Calculated properties

| Compound | Symmetry | Case | expt. | Theory | Remark | Result |
|---|---|---|---|---|---|---|
| PtRe2RuSi2 (100) surface | No. 31 | 3.9 Å thick layer | - | GGA-PBEsol | - | electron work function 4.81 eV |
| HfTi3 (100) surface | No. 44 | 7.5 Å thick layer | - | revPBE | - | electron work function 2.52 eV |
| CN3Zr4 | No. 47 | neutral nitrogen interstitial, 32-atom supercell, elemental reference states | - | r²SCAN | - | ΔE_f 2.47 eV |
| AuPt7 | No. 225 | - | - | LDA | - | DOS near E_F (about ±0.4 eV) 1.297 states/eV per atom |
| Ni2Si2Y | No. 139 | - | volume 14.97 Å³/atom (diffraction) | GGA-PBE | - | volume 15.1 Å3/atom |
| GaInSeTe | No. 156 | - | - | r²SCAN | doubtful: it includes the strain energy of another functional's geometry | heat of formation -0.55 eV atom⁻¹ |
| GeSe2Sn | No. 11 | - | - | rev-vdW-DF2 | - | calculated band gap E_g 0.58 eV |
| GaInSb3Sc | No. 107 | indium-site mercury, 1 out of 5 | - | r²SCAN | - | a 4.024 angstrom; unit-cell edge length c 20.03 angstrom; ⟨d_NN⟩ (dopant site, 5-fold coordination) 3.040 angstrom; change in cell volume per atom -0.330 % |